We ran r2SCAN on GaCo<sub>8</sub>Zr<sub>3</sub> in R3m, no. 160 and found that its volumetric mass density is 8.35 g/cm3, its formation energy with respect to competing phases is 64 meV/atom, its cohesive energy per atom is 5.03 eV/atom and its N(E<sub>F</sub>) is 0.98 per eV per atom.
When γ-CoV2O6 in P-1 is calculated with derived from Berry phases for the Born charges (r2SCAN+U), the maximum principal value of the vanadium Born effective charge tensor is 5.91 e.
We ran r2SCAN on AgSmAs<sub>2</sub> in Pnma, no. 62 and found that its volumetric mass density is 7.94 g/cm3, its formation energy with respect to competing phases is 4 meV/atom and its N(E<sub>F</sub>) is 0.12 per eV per atom.
When MoHfN<sub>2</sub> in Pnma, no. 62 is calculated with r2SCAN, from the Fermi surface, the average plasma frequency is 3.08 eV.
We ran r2SCAN+rVV10 on BaSrMgP2 in Cmc21 and found that its atomic volume is 28 Å3/atom.
We ran r2SCAN on InNi<sub>2</sub>Pr<sub>2</sub> in P4/mbm, no. 127 and found that its volumetric mass density is 7.78 g/cm3, its formation energy with respect to competing phases is 24 meV/atom and its N(E<sub>F</sub>) is 0.65 per eV per atom.
When AgZn2InS4 in I-4 (carriers: electrons) is calculated with PBEsol, with the gap widened to HSE06's, the optical dielectric constant ε<sub>∞</sub> with the gap opened to match HSE06 is 5.7 and the static dielectric constant ε<sub>0</sub> with a scissor correction to the HSE06 gap is 9.3.
When AlRu<sub>3</sub>Gd<sub>2</sub>(10-10) in P6<sub>3</sub>/mmc, no. 194 is calculated with r2SCAN, the work function Φ is 3.2 eV.
When ordered Sn<sub>0.5</sub>Ge<sub>0.5</sub>O<sub>2</sub> in Cmmm, no. 65 is calculated with PBEsol, with HSE06's band energies, the share of electron resistivity from LA and TA phonon scattering (nearest 5%) is 5 %, the electron transport lifetime τ<sub>tr</sub> is 56 fs, the electron mobility μ<sub>e</sub> along the most favorable axis, from full electron–phonon matrix elements is 480 cm²/Vs, the thermopower magnitude at an electron density of 10¹⁸ cm⁻³ from the same model is 260 uV/K, the n-type density-of-states effective mass from HSE06 bands is 0.24 m0 and the product of the electron mobility and the 3/2 power of the relative DOS effective mass is 47 cm²/Vs.
When Mo<sub>5</sub>Nb<sub>7</sub> in P4/mmm, no. 123 is calculated with r2SCAN, from the optical spectrum, the free-carrier plasma frequency ω<sub>p</sub> is 7.36 eV.
We ran linear response in r2SCAN on Hf4Zr3N8 in C2/m and found that its electron-phonon coupling constant λ is 0.54.
When ordered CdTe<sub>0.25</sub>Se<sub>0.75</sub> in I-42m, no. 121 is calculated with G0W0 with spin-orbit coupling, the calculated band gap is 1.5 eV.
When Heusler InMnNi<sub>2</sub>(110) is calculated with r2SCAN, the surface energy γ is 1.4 J/m^2.
We ran r2SCAN on InCuSc in P6<sub>3</sub>/mmc, no. 194 and found that its total magnetic moment per atom is 0.0 μB/atom.
When Zr<sub>4</sub>HfN in C2/c, no. 15 is calculated with r2SCAN, the atomic volume is 20 Å3/atom.
When cadmium phosphinate (Cd(H<sub>2</sub>PO<sub>2</sub>)<sub>2</sub>) in C2/c, no. 15 is calculated with r2SCAN+D4, the atomic volume is 12 Å3/atom. Experiment gives Cd(H2PO2)2 (C2/c) a volume of 12.05 Å³/atom (293 K, diffraction).
When MnMgGe<sub>2</sub>O<sub>6</sub> in R3, no. 146 is calculated with r2SCAN+U, with HSE06's ε∞, the highest zone-centre vibrational frequency including the LO shift is 730 cm-1 and the Δn(0) is 0.15.
When Fe2Si in P-3m1 is calculated with r2SCAN+rVV10, the largest site-resolved magnetic moment is 2.82 Bohr magnetons, the magnetization is 0.00 T, the unsigned degree of spin polarisation at E<sub>F</sub> is 0.00 % and the E(lowest non-FM order) − E(FM) is -28 meV per magnetic atom.
When ordered Mg<sub>0.5</sub>Hg<sub>0.5</sub>Te in I-42d, no. 122 (temperature: 300) is calculated with HSE06, the largest eigenvalue of the κ<sub>l</sub> tensor at room temperature (HSE06 + BTE) is 1.20 W/m-K, the average isotopically pure lattice thermal conductivity at room temperature (BTE, HSE06) is 1.21 W/m-K, the relative contribution of four-phonon processes to the scattering of heat-carrying modes at room temperature, from the Boltzmann transport equation with HSE06 is 25.0 %, the Λ<sub>50</sub> at room temperature (phonon BTE, HSE06) is 91.2 nm, the phonon thermal conductivity along a at room temperature from the BTE with HSE06 force constants is 1.20 W/m-K and the BTE-calculated LTC along the b axis at room temperature using HSE06 is 1.20 W/m-K.
We ran r2SCAN on Ti2C in Fd-3m and found that its volumetric mass density is 4.46 g/cm3, its formation energy with respect to competing phases is 5 meV/atom, its cohesive energy per atom is 6.40 eV/atom and its N(E<sub>F</sub>) is 0.38 per eV per atom.
We ran HSE06, on the structure from r2SCAN+U on CoLi<sub>4</sub>F<sub>7</sub> in F-43m, no. 216 and found that its high-frequency relative permittivity is 1.98.
We ran r2SCAN+rVV10 on Sc<sub>3</sub>S<sub>2</sub> in R-3m, no. 166 and found that its majority-minus-minority spin polarisation of the current is 25 %, its √⟨v_F²⟩ is 3.16 10⁵ m/s, its min. plasma freq. over all directions is 2.58 eV, its ρ × λ is 25.8 10⁻¹⁶ Ω m², its ρλ along the best axis is 24.8 10⁻¹⁶ Ω m² and its ρ × λ (worst-case axis) is 28.2 10⁻¹⁶ Ω m².
We ran HSE06+D3 on bromine mononitrate (NO<sub>3</sub>Br) in P2<sub>1</sub>2<sub>1</sub>2<sub>1</sub>, no. 19 and found that its calculated band gap is 4.0 eV.
We ran r2SCAN on BaKBP<sub>2</sub>O<sub>8</sub> in Cc, no. 9 and found that its volumetric mass density is 3.35 g/cm3, its formation energy with respect to competing phases is -16 meV/atom and its cohesive energy per atom is 5.71 eV/atom. Experimentally, BaKBP2O8 (I-42d) has a density of 3.378 g/cm³ (single crystal, 298 K, X-ray density, single-crystal X-ray diffraction).